Computed values

| compound | space group | case | functional | remark | result | experiment |
|---|---|---|---|---|---|---|
| Ge$_{2}$SbAuTe$_{5}$ | P3m1 | +2% biaxial strain in the (0001) plane | DFT-PBE | - | electronic density of states near the Fermi level (within about 0.2 eV) 0.660 states/eV per atom; total energy per atom referenced to zero strain 3.221 meV atom⁻¹; ⟨σ$_{∥}$⟩ (tension positive) 0.972 GPa | - |
| LaLuO$_{3}$ | P$\bar{3}$m1 | - | DFT-PBEsol | without LO-TO splitting | maximum zone-center phonon frequency (no LO-TO splitting) 538 cm^-1 | - |
| Sn2S3Se | Pm | +2% biaxial strain in the (100) plane | PBE+D3(BJ) | - | reciprocal of the direction-averaged inverse hole effective mass 0.553 mₑ; total energy per atom referenced to zero strain 7.365 meV atom⁻¹; ⟨σ$_{∥}$⟩ (tension positive) 2.534 GPa | - |
| Cu$_{2}$In$_{3}$ | C2/m | at 5 GPa | PBEsol+D3(BJ) | - | electronic density of states near the Fermi level (within about 0.2 eV) 0.340 states/eV per atom | - |
| Ag$_{3}$SnP$_{7}$ | P2$_{1}$/m | - | DFT (r2SCAN) | - | reciprocal of the direction-averaged inverse hole effective mass 0.573 mₑ | - |
| LiLaPbP2 | Pmmm | - | DFT (r2SCAN) | doubtful: it includes the strain energy of another functional's geometry | heat of formation -0.82 eV per atom | - |
| Pb2SeTe | P4mm | -0.5% uniaxial strain along [001] | MACE-MPA-0 (machine-learned potential) | - | min. optical phonon freq. at Γ (imag. as negative) -40.80 cm^-1 | - |
| BiSbGa$_{2}$Te$_{6}$ | - | freestanding sheet, +3% biaxial strain in its plane | DFT-PBE | doubtful | ionization energy 5.11 eV | - |
| ZnSnF$_{6}$ | Pm | -1.5% biaxial strain in the (100) plane | r2SCAN+rVV10 | - | volume per atom 12.2 Å³/atom | unstrained ZnSnF6 (R-3): volume 13.55 Å³/atom (diffraction) |
| BaPtGe | P$\bar{6}$m2 | - | TPSS | - | heat of formation -0.74 eV per atom | - |
| Sn | Pm-3m | - | PW91 | - | volume per atom 29.9 Å³/atom | Sn (I41/amd): volume 27.05 Å³/atom (diffraction) |
| Cd3GaC | Pm-3m | - | DFT (LDA) | - | electronic density of states near the Fermi level (within about 0.2 eV) 0.372 states/eV per atom; shear modulus (VRH average) 13.68 GPa; Young's modulus (Voigt–Reuss–Hill average) 38.86 GPa; C$_{11}$ 100.3 GPa; C$_{12}$ 71.58 GPa; C$_{44}$ 13.26 GPa | - |